DFT results

| Crystal | Space group | Case | Theory | Result | experiment |
|---|---|---|---|---|---|
| frankdicksonite (BaF2) | - | - | WC | ν (Hill average) 0.313; polycrystalline longitudinal sound velocity 4.382 km s⁻¹; S-wave velocity of the polycrystalline material 2.288 km s⁻¹; Debye temperature derived from elastic moduli 283.4 K | Poisson's ratio = 0.303 (295 K, Hill average of single-crystal elastic constants), longitudinal speed of sound = 4.35 km/s (fluorite, polycrystal), transverse speed of sound = 2.284 km/s (fluorite, 298 K, Hill average, pulse superposition), Debye temperature = 286 K (fluorite, low-temperature limit) |
| zinc-blende AlSb | - | - | DFT-PBE | ν (Hill average) 0.255; theoretical Vickers hardness (H_v, empirical model) 4.387 GPa; polycrystalline longitudinal sound velocity 4.640 km s⁻¹; S-wave velocity of the polycrystalline material 2.661 km s⁻¹; Debye temperature derived from elastic moduli 282.9 K | Poisson's ratio = 0.268 (isotropic average of measured elastic constants), Knoop hardness = 4 GPa, longitudinal speed of sound = 4.85 km/s (298 K), transverse speed of sound = 2.84 km/s, Debye temperature = 292 K (zincblende, 300 K) |
| Ag2Y | Fd-3m | on the lattice of Li2Y | DFT-r2SCAN | ν (Hill average) 0.358; polycrystalline longitudinal sound velocity 2.875 km s⁻¹; S-wave velocity of the polycrystalline material 1.353 km s⁻¹; Debye temperature derived from elastic moduli 156.4 K | - |
| cubic ZrO2 | - | - | AM05 | ν (Hill average) 0.307; polycrystalline longitudinal sound velocity 7.956 km s⁻¹; S-wave velocity of the polycrystalline material 4.199 km s⁻¹; Debye temperature derived from elastic moduli 631.8 K | Poisson's ratio = 0.32 (cubic, ceramic, cubic form); ZrO2 (phase not stated): longitudinal speed of sound = 7020 m/s (ceramic, sample density 5.70 g/cm3), transverse speed of sound = 3660 m/s (ceramic, sample density 5.70 g/cm3) |